[GGA-PBEsol] SrSnPb2 in No. 123, at 1.5 GPa (remark: doubtful): density of states within about 0.2 eV of the Fermi level = 0.327 states/eV per atom, mean Fermi velocity = 4.969 10⁵ m/s
[GGA-PBE] Ti2NbTa2Si5 in R3m: density of states within about 0.2 eV of the Fermi level = 0.583 states/eV per atom
[r²SCAN+rVV10] LaN in No. 225, constrained to the HoN lattice: density of states within about 0.2 eV of the Fermi level = 0.325 states/eV per atom, mean Fermi velocity = 5.881 10⁵ m/s
[GGA-PBEsol] Ni3Fe in No. 166: density of states within about 0.2 eV of the Fermi level = 1.202 states/eV per atom, mean Fermi velocity = 2.692 10⁵ m/s, spin polarisation near the Fermi level = -65.83 %, largest spin moment on one atom = 2.444 μB; vs experiment: Ni3Fe (Pm-3m): ordered moment 2.97 μB (for Fe, neutron diffraction)
[r2SCAN meta-GGA] C54 TiSi2 in No. 70, at 3 GPa: density of states within about 0.2 eV of the Fermi level = 0.336 states/eV per atom, melting point = 1870 K; vs experiment: TiSi2 (Fddd) at ambient pressure: melting point 1520 °C
[r2SCAN meta-GGA] PbSiGe2 in No. 115: density of states within about 0.2 eV of the Fermi level = 0.056 states/eV per atom, shear modulus (Hill average) = 35.50 GPa, Young's modulus (Hill average) = 88.55 GPa, elastic constant C11 = 113.6 GPa, elastic constant C12 = 22.80 GPa, elastic constant C13 = 39.58 GPa
[DFT-LDA] L12 Au3Cu, uniaxial [001] strain of -1% (remark: doubtful): density of states within about 0.2 eV of the Fermi level = 0.307 states/eV per atom
[GGA-PBE] GeSb in No. 225 (remark: doubtful): density of states within about 0.2 eV of the Fermi level = 0.541 states/eV per atom
[PBE+D3(BJ)] VSe2 in P-3m1 (remark: not the ground state): density of states within about 0.2 eV of the Fermi level = 0.653 states/eV per atom, spin polarisation near the Fermi level = -0.18 %, largest spin moment on one atom = 0.475 μB, Drude plasma energy (mean over directions) = 3.448 eV, Drude plasma energy (in the basal plane) = 3.951 eV, Drude plasma energy (along c) = 2.110 eV
[rev-vdW-DF2] TaMoSeTe3, sheet, +0.5% uniaxial strain in its plane, at right angles to a shortest lattice vector: density of states within about 0.2 eV of the Fermi level = 0.761 states/eV per atom, energy relative to the unstrained cell = 0.208 meV/atom, uniaxial stress, positive in tension = 0.376 N/m
[DFT-LDA] ZrNb4C2N3 in No. 160: density of states within about 0.2 eV of the Fermi level = 0.405 states/eV per atom
[GGA-PBE] Cu3Au-type Ag3Au: density of states within about 0.2 eV of the Fermi level = 0.260 states/eV per atom
[revTPSS] TiVSi4 in No. 38, uniaxial [001] strain of +3%: density of states within about 0.2 eV of the Fermi level = 0.516 states/eV per atom
[GGA-PBEsol] CsCl-type CoAl, constrained to the CoFe lattice (remark: doubtful): density of states within about 0.2 eV of the Fermi level = 0.382 states/eV per atom, shear modulus (Hill average) = 136.0 GPa, Young's modulus (Hill average) = 337.6 GPa, elastic constant C11 = 353.2 GPa; vs experiment: unstrained CoAl (B2, Pm-3m): Young's modulus 294 GPa
[rVV10] TiC in No. 225, constrained to the HfC lattice: density of states within about 0.2 eV of the Fermi level = 0.183 states/eV per atom, mean Fermi velocity = 5.133 10⁵ m/s, shear modulus (Hill average) = 84.94 GPa, Young's modulus (Hill average) = 192.1 GPa, elastic constant C11 = 149.0 GPa, elastic constant C12 = 55.69 GPa; vs experiment: unstrained TiC (face centered cubic, Fm-3m): shear modulus 186 GPa; unstrained TiC (phase not stated): Young's modulus 450 GPa (fibre, tensile)
[r2SCAN meta-GGA] ZrTiMo2Si4 in Pmm2, +1% uniaxial strain along [001]: density of states within about 0.2 eV of the Fermi level = 0.537 states/eV per atom, energy relative to the unstrained cell = 0.586 meV/atom, uniaxial stress, positive in tension = 1.205 GPa
[r2SCAN meta-GGA] MgTl2As2 in No. 166: density of states within about 0.2 eV of the Fermi level = 0.211 states/eV per atom
[rSCAN] SrNbO2Se in No. 123: density of states within about 0.2 eV of the Fermi level = 0.295 states/eV per atom
[optB88-vdW] AgCrSeTe in R3m, -3% biaxial strain in the (0001) plane: density of states within about 0.2 eV of the Fermi level = 0.491 states/eV per atom, mean Fermi velocity = 3.548 10⁵ m/s, spin polarisation near the Fermi level = 95.67 %, largest spin moment on one atom = 3.173 μB, energy relative to the unstrained cell = 8.020 meV/atom, mean in-plane stress, positive in tension = -1.312 GPa
[GGA-PBE] TiPtTe4 in No. 10: density of states within about 0.2 eV of the Fermi level = 0.587 states/eV per atom, largest spin moment on one atom = 0.000 μB
[GGA-PBE] Fe3Co2Ni in No. 123: density of states within about 0.2 eV of the Fermi level = 1.041 states/eV per atom, spin polarisation near the Fermi level = -71.38 %, largest spin moment on one atom = 2.789 μB
[DFT-LDA] rock-salt TmAs (remark: doubtful): density of states within about 0.2 eV of the Fermi level = 2.365 states/eV per atom
[GGA-PBE] RbCuGaN2 in No. 115: density of states within about 0.2 eV of the Fermi level = 0.410 states/eV per atom, spin polarisation near the Fermi level = 13.94 %, largest spin moment on one atom = 0.373 μB
[GGA-PBEsol] hcp Re in No. 194: density of states within about 0.2 eV of the Fermi level = 0.788 states/eV per atom, shear modulus (Hill average) = 190.2 GPa, Young's modulus (Hill average) = 491.4 GPa, elastic constant C11 = 656.5 GPa, elastic constant C12 = 285.9 GPa, elastic constant C13 = 234.1 GPa; vs experiment: shear modulus 179 GPa (hcp, 298 K), Young's modulus 460 GPa (hcp, 293 K, in tension), C11 616 GPa (hcp), C12 274.91 GPa (hcp, single crystal, 298 K, adiabatic), C13 206 GPa (single crystal, 300 K)
[r2SCAN meta-GGA] Hf2MoN3 in P-3m1, -1.2% biaxial strain in the (0001) plane: density of states within about 0.2 eV of the Fermi level = 0.439 states/eV per atom, energy relative to the unstrained cell = 2.821 meV/atom, mean in-plane stress, positive in tension = -3.231 GPa
[r2SCAN meta-GGA] ordered Hf0.75Ti0.25N in No. 221: density of states within about 0.2 eV of the Fermi level = 0.363 states/eV per atom, shear modulus (Hill average) = 179.8 GPa, Young's modulus (Hill average) = 446.7 GPa, elastic constant C11 = 633.1 GPa, elastic constant C12 = 116.7 GPa, elastic constant C44 = 140.6 GPa
[r2SCAN meta-GGA] TaNbN in No. 8, uniaxial [100] strain of +1.6%: density of states within about 0.2 eV of the Fermi level = 0.347 states/eV per atom, energy relative to the unstrained cell = 3.730 meV/atom, uniaxial stress, positive in tension = 5.740 GPa
[r2SCAN meta-GGA] PbSrNb2O6 in No. 123, (001) biaxial strain, ε = -2.4%: density of states within about 0.2 eV of the Fermi level = 0.281 states/eV per atom, mean in-plane stress, positive in tension = -10.84 GPa
[GGA-PBEsol] cubic Laves phase CaIr2: density of states within about 0.2 eV of the Fermi level = 0.956 states/eV per atom
[DFT-LDA] Co3Pt2Ni3 in No. 115, (001) biaxial strain, ε = +2%: density of states within about 0.2 eV of the Fermi level = 1.310 states/eV per atom, spin polarisation near the Fermi level = -59.87 %, largest spin moment on one atom = 1.739 μB
[GGA-PBEsol] Hf2ZrTiN4 in No. 160, uniaxial [11-20] strain of +1.5%: density of states within about 0.2 eV of the Fermi level = 0.317 states/eV per atom, energy relative to the unstrained cell = 2.788 meV/atom, uniaxial stress, positive in tension = 5.529 GPa
[LDA (VWN)] MoN in No. 194, (0001) biaxial strain, ε = -0.8%: density of states within about 0.2 eV of the Fermi level = 0.380 states/eV per atom